DFT results

| Formula | Symmetry | Case | Functional | Remark | Computed band gap [eV] | measured |
|---|---|---|---|---|---|---|
| Sb<sub>3</sub>AsO<sub>6</sub> | P-1, triclinic | - | HSE06 | - | 4.0 | - |
| BaBiPo<sub>3</sub> | P2<sub>1</sub>/m, monoclinic | no spin | r2SCAN+rVV10 | - | 0.0 | - |
| RbSbO<sub>2</sub> | C2/c, monoclinic | - | HSE06 | - | 3.3 | - |
| KAgCrO<sub>4</sub> | Cmcm, orthorhombic | - | HSE06 | - | 2.7 | - |
| NdScO3 | Pnma | - | HSE06 | 4f levels left out | 6.2 | NdScO3 (Pnma): band gap = 5.52 eV (film, ellipsometry) |
| RbAc<sub>2</sub>CuSeS<sub>3</sub> | Cmcm, orthorhombic | - | HSE06 | - | 2.4 | - |
| CsTaO2F2 | P-62m | - | HSE06 | - | 4.8 | - |
| Cl1 I2 Ir1 | C2/m, No. 12 | - | HSE06 | - | 2.3 | - |
| SrAgBi<sub>2</sub>O<sub>6</sub> | Cmmm, orthorhombic | - | r2SCAN | - | 0.0 | - |
| Cs<sub>2</sub>AsF<sub>5</sub> | I4mm, tetragonal | - | G0W0 with spin-orbit coupling | - | 8.3 | - |
| InNbS2 | P-6m2 | - | r2SCAN | - | 0.0 | - |
| NaCa<sub>2</sub>AgSb<sub>2</sub> | P2<sub>1</sub>/m, monoclinic | - | HSE06 | - | 1.0 | - |
| LaTiSn<sub>3</sub> | P6<sub>3</sub>/mmc, hexagonal | - | r2SCAN | - | 0.0 | - |
| In<sub>2</sub>Te<sub>3</sub>Se<sub>2</sub> | C2/m, monoclinic | - | HSE06 | - | 1.1 | - |
| CsSb4O6Cl | P6/mmm | - | rev-vdW-DF2 | - | 2.9 | - |
| NbNi5Ga4 | P4/nmm | - | r2SCAN | - | 0.0 | - |
| AlRhO3 | P63/mmc | - | DD-r2SCANH with spin-orbit coupling | - | 4.2 | - |
| NaSeCN | R3m, rhombohedral | - | HSE06 | - | 4.1 | - |
| LaGaN<sub>2</sub> | I-42d, tetragonal | - | HSE06 | - | 3.0 | - |
| ScNbN2 | P63/mmc | - | r2SCAN+rVV10 | - | 0.1 | - |
| Cs3OI | P63/mmc | - | r2SCAN+rVV10 | - | 2.2 | - |
| Na<sub>4</sub>CuAuSb<sub>2</sub> | Pnnm, orthorhombic | - | HSE06 | - | 0.9 | - |
| CsNbO<sub>2</sub>F<sub>2</sub> | P4/mmm, tetragonal | - | HSE06 | - | 2.7 | - |
| CaAsS<sub>3</sub> | P2<sub>1</sub>/c, monoclinic | - | HSE06 | - | 3.2 | - |